Simulation summary

SrGaGe (space group P6₃/mmc) was studied in r2SCAN, where its average volume per atom equals 24.9 Å³/atom.
Within r2SCAN, LaAuSn (space group P-62m) (spin-restricted) is found to have an average volume per atom of 25.9 Å³/atom.
NaCu₄S₄ (space group P-3m1) was studied in r2SCAN, where its average volume per atom equals 17.3 Å³/atom.
NiPdO₃ (space group R-3) was studied in r²SCAN+rVV10, where its average volume per atom equals 10.1 Å³/atom.
VBO₄ (space group I-4) was studied in PBEsol, where its average volume per atom equals 15.0 Å³/atom.
Within PBE, I (space group P3₁21) is found to have an average volume per atom of 48.0 Å³/atom. In experiments on I (Cmce), the volume is 41.15 Å³/atom (100 K, diffraction).
Within r²SCAN+U, Co3(BO3)2 (space group C2) is found to have an average volume per atom of 10.2 Å³/atom. When Co3(BO3)2 (Pnnm) is measured, the volume is 9.49 Å³/atom (diffraction).
Li₁₅Sr₂Ga₂ (space group R-3m) was studied in PBEsol, where its average volume per atom equals 21.4 Å³/atom.